Q: What does r2SCAN+U give for fergusonite YNbO4 (C2/c)?
A: The cell volume per atom is 12.3 Å³ per atom.
Experiment gives YNbO4 (C2/c) a volume of 12.22 Å³/atom (diffraction).

Q: What does r²SCAN give for ZrTiAsO (P4/nmm, No. 129)?
A: The cell volume per atom is 14.9 Å³ per atom.

Q: What does r²SCAN give for LiZnBO3 (C2221, No. 20)?
A: The cell volume per atom is 8.6 Å³ per atom.

Q: What does r2SCAN+U give for PbCr2O4 (Fd-3m, No. 227)?
A: The net magnetization is 0.86 μ_B/atom.

Task: estimate the r²SCAN result for Rh4As3Te5 (R3, No. 146).
Answer: average energy of the filled Rh d states -3.38 eV

Task: estimate the GGA-PBE result for Ti2OsCu3Al2 (Pn-3m, No. 224).
Answer: crystallographic density D_x 7.88 g/cm^3, decomposition energy (negative if stable) 49 meV atom⁻¹, atomization energy per atom 4.90 eV/atom and DOS at the Fermi level 0.42 per eV per atom

Q: What does r2SCAN+U give for MnCrWO6 (P42nm, No. 102)?
A: The crystallographic density D_x is 6.75 g/cm^3 and the decomposition energy (negative if stable) is 29 meV atom⁻¹.

Q: What does r²SCAN give for ZrS3 (P21/m, No. 11)?
A: The cell volume per atom is 21.7 Å³ per atom.

Q: What does r2SCAN+rVV10 give for PbSnS3 (Pnma)?
A: The E_f is -0.56 eV/atom.

Q: What does GW (G0W0@r2SCAN) give for Lu4O5S (C2/c, No. 15)?
A: The calculated bandgap energy is 5.70 eV.

Q: What does r²SCAN give for Sm3Y2CuBi3 (P63/mcm) (remark: 4f levels left out)?
A: The calculated bandgap energy is 0.00 eV.

Q: What does r2SCAN+U give for LiMgFeF6 (P312, No. 149)?
A: The net magnetization is 0.00 μ_B/atom.

Task: estimate the r2SCAN+rVV10 result for LiAlP2S6 (P312, No. 149).
Answer: crystallographic density D_x 2.45 g/cm^3 and atomization energy per atom 3.84 eV/atom

Q: What does r2SCAN+U give for Cs3VCl2F4 (P4/mmm, No. 123)?
A: The largest atomic magnetic moment is 1.50 μB, the magnetization is 0.00 T and the energy of the lowest non-ferromagnetic order relative to the ferromagnetic state is -10.4 meV per magnetic atom.

Task: estimate the r²SCAN result for RhSbO4 (Cmmm) (no spin).
Answer: calculated bandgap energy 0.00 eV

Task: estimate the r²SCAN result for Gd6Ag2Au (P-62m, No. 189).
Answer: net magnetization 5.59 μ_B/atom

Task: estimate the r²SCAN result for Li3AlN2 (Pn-3m).
Answer: net magnetization 0.00 μ_B/atom

Q: What does r2SCAN+U give for BaNi3O6 (P-31m)?
A: The crystallographic density D_x is 5.30 g/cm^3 and the decomposition energy (negative if stable) is 40 meV atom⁻¹.

Q: What does GGA-PBE give for Pr2Co2SiC (Immm)?
A: The E_f is -0.43 eV/atom.

Task: estimate the r2SCAN+rVV10 result for Tb7MnI12 (R-3, No. 148) (remark: 4f moments left out; the magnetic order is undecided).
Answer: largest atomic magnetic moment 3.01 μB, magnetization 0.03 T and energy of the lowest non-ferromagnetic order relative to the ferromagnetic state -7 meV per magnetic atom

Q: What does vdW-DF-cx give for SrCaSeS (P4mm)?
A: The crystallographic density D_x is 3.76 g/cm^3 and the decomposition energy (negative if stable) is 50 meV atom⁻¹.

Task: estimate the GGA-PBE result for Na3VCl6 (P-31c, No. 163).
Answer: calculated bandgap energy 0.25 eV

Task: estimate the r2SCAN+rVV10 result for V2O5 (C2/m, No. 12).
Answer: area-normalized exfoliation energy 12.6 meV/Å^2

Q: What does r2SCAN+rVV10 give for MoBrF2 (Immm, No. 71)?
A: The largest atomic magnetic moment is 1.25 μB, the magnetization is 0.00 T and the energy of the lowest non-ferromagnetic order relative to the ferromagnetic state is -264 meV per magnetic atom.

Task: estimate the r²SCAN result for Sc5Mg (R-3m, No. 166).
Answer: crystallographic density D_x 2.79 g/cm^3, decomposition energy (negative if stable) 48 meV atom⁻¹, atomization energy per atom 3.61 eV/atom and DOS at the Fermi level 1.07 per eV per atom

Task: estimate the r2SCAN+rVV10 result for Cs2TiS3 (C2/m).
Answer: calculated bandgap energy 1.75 eV

Task: estimate the r2SCAN+U result for CrAsO3 (R-3, No. 148).
Answer: largest atomic magnetic moment 2.38 μB, magnetization 0.00 T and energy of the lowest non-ferromagnetic order relative to the ferromagnetic state -106 meV per magnetic atom

Q: What does the Bethe-Salpeter equation (on r2SCAN's bands) give for Na(ClO4)He4 (F-43m, No. 216)?
A: The Bethe-Salpeter binding energy E_b of the first singlet exciton is 4.027 eV, the energy offset ΔE of the lowest optically bright exciton from the lowest singlet state is 1130 meV, the total oscillator strength of the lowest bright exciton is 2.30 per nm³, the first bright exciton's oscillator strength in its most strongly absorbed polarisation is 2.3 per nm³ and the singlet–triplet energy gap ΔE_ST is 763.8 meV.

Task: estimate the r2SCAN+U+V result for Li3Fe2V3O8 (C2/m).
Answer: mean Hubbard parameter U from r2SCAN linear-response calculations 6.15 eV and average intersite interaction V with the ligands from r2SCAN linear-response theory 0.69 eV

Task: estimate the r²SCAN result for MnRhGe (Ima2, No. 46).
Answer: cell volume per atom 14.7 Å³ per atom
As measured, it has a volume of 14.71 Å³/atom (diffraction).

Q: What does r2SCAN+rVV10 give for TlTe3 (P4/mbm, No. 127)?
A: The crystallographic density D_x is 7.53 g/cm^3, the decomposition energy (negative if stable) is 62 meV atom⁻¹, the atomization energy per atom is 2.54 eV/atom and the DOS at the Fermi level is 0.48 per eV per atom.

Task: estimate the r2SCAN+rVV10 result for Rb6OBr2 (Fm-3m).
Answer: crystallographic density D_x 2.99 g/cm^3, decomposition energy (negative if stable) 141 meV atom⁻¹ and atomization energy per atom 2.33 eV/atom